First-principles data

tetragonal lead titanate in P4mm by GLLB-SC => calculated band gap 3.4 eV
ordered ZnSe0.8Te0.2 in I-4m2 by PBEsol+D3(BJ) => calculated band gap 1.1 eV
Li2Ni3SbO8 in R-3m by PBE+U => calculated band gap 0.0 eV
PbMgS2 in P3m1 by HSE06@PBE => calculated band gap 1.8 eV
InGaAlAs3 in P3m1, -4.5% biaxial strain in the (0001) plane by B3LYP => calculated band gap 1.0 eV
VSe2 in P-3m1 by HSE06 hybrid DFT (remark: not the ground state) => calculated band gap 0.0 eV
Pb2ZrTiO6 (PZT 50/50) in I4mm, +2% biaxial strain in (100), no Poisson relaxation by HSEsol => calculated band gap 3.6 eV
LaLuAl2O6 in P-3m1, at 5 gigapascals by HSE06@PBE => calculated band gap 5.5 eV
PBr3 in P63 by GW (G0W0@PBE) => calculated band gap 4.9 eV
ordered Cd0.8Hg0.2Te in I-4 by DFT-LDA => calculated band gap 0.2 eV; vs observed: Cd0.8Hg0.2Te (alloy, F-43m): band gap = 1.05 eV (300 K, optical transmission)
Zr2HfTiO8 in Immm, -1.6% (001) biaxial strain by GGA-PBEsol => calculated band gap 2.6 eV
NiRh2O4 in Fd-3m by LDA+U (remark: not the ground state) => calculated band gap 0.0 eV